Calculated properties

Calculations on NbN (Fm-3m) with RPBE yield a mean atomic volume of 10.9 Å³ per atom. Measurements on it find a volume of 10.52 Å³/atom (diffraction).

Calculations on 1T-HfSe<sub>2</sub> (ε_[11-20] = -1.6%, uniaxial) with LDA yield a mean atomic volume of 23.0 Å³ per atom.

With GGA-PBEsol, we obtain for Ge<sub>3</sub>Zn<sub>5</sub>O<sub>8</sub> (Pm, no. 6) (remark: doubtful: it includes the strain energy of another functional's geometry) a heat of formation of -1.27 eV/atom.

With GGA-PBE, we obtain for 8H-SiC an a-axis lattice constant of 3.102 Å, a c lattice constant of 20.29 Å, a density of 3.151 g/cc and a mean nearest-neighbour distance of 1.899 Å. In experiments on it, a = 3.079, c = 20.147 Å (8H, 300 K). In experiments on SiC (phase not stated), the density is 3.18 g/cm³ (ceramic, sintered).

With TPSS, we obtain for marcasite-type RuSb<sub>2</sub> (Pnnm, no. 58) (biaxial ε<sub>∥</sub> = -2%, (001) plane) a mean atomic volume of 20.8 Å³ per atom. When unstrained RuSb2 (Pnnm) is measured, the volume is 21.05 Å³/atom (diffraction).

With LDA, we obtain for MoTi (Cmmm, no. 65) a mean atomic volume of 15.0 Å³ per atom.

With GGA-PBEsol, we obtain for Al<sub>2</sub>In<sub>2</sub>N<sub>3</sub>As (Pm, no. 6) a mean atomic volume of 15.3 Å³ per atom.

With r²SCAN, we obtain for Zn<sub>2</sub>CdTe<sub>3</sub> (C222<sub>1</sub>, no. 20) (biaxial ε<sub>∥</sub> = +1.5%, (100) plane) a theoretical band-gap energy of 1.40 eV.

With r²SCAN, we obtain for a sheet of GaS (+1.6% uniaxial strain in its plane, at right angles to a shortest lattice vector) (remark: without LO-TO splitting) a highest optical phonon frequency at Γ of 370 1/cm.

With GGA-PBE, we obtain for FeYO<sub>3</sub> (Pm-3m, no. 221) an average DOS within approximately ±0.2 eV of the Fermi level of 0.475 states/eV per atom, a spin polarisation near the Fermi level of -67.21 % and a largest atomic spin magnetic moment of 2.396 μB.

With MACE-MPA-0 (machine-learned potential), we obtain for Sc<sub>2</sub>InBN<sub>4</sub> (Cm, no. 8) a softest optical mode frequency at q = 0 (negative if unstable) of -501.5 1/cm.

Calculations on AuLaSb<sub>2</sub> (P4/nmm, no. 129) with GGA-PBEsol yield a heat of formation of -0.81 eV/atom.

With GGA-PBE, we obtain for Ca2SnTeO6 (C2/m) (+1% biaxial strain in the (001) plane) a d<sub>max</sub> from Sn to its first coordination shell of 2.136 Å and a strain component in the direction normal to (001) of -0.883 %.

With GGA-PBEsol, we obtain for MoW<sub>2</sub>O<sub>9</sub> (Cmmm, no. 65) (biaxial ε<sub>∥</sub> = -1.5%, (001) plane) a mean atomic volume of 14.6 Å³ per atom.

Calculations on Pb<sub>2</sub>SbNbO<sub>6</sub> (Amm2, no. 38) (biaxial ε<sub>∥</sub> = -1.2%, (001) plane) with GGA-PBEsol yield a d<sub>max</sub> from Nb to its first coordination shell of 1.909 Å and a strain component in the direction normal to (001) of 4.980 %.

Calculations on 1T-TaS<sub>2</sub> (at a pressure of 2 GPa) with LDA yield an average DOS within approximately ±0.2 eV of the Fermi level of 0.431 states/eV per atom and a mean carrier speed at the Fermi energy of 6.041 10⁵ m/s.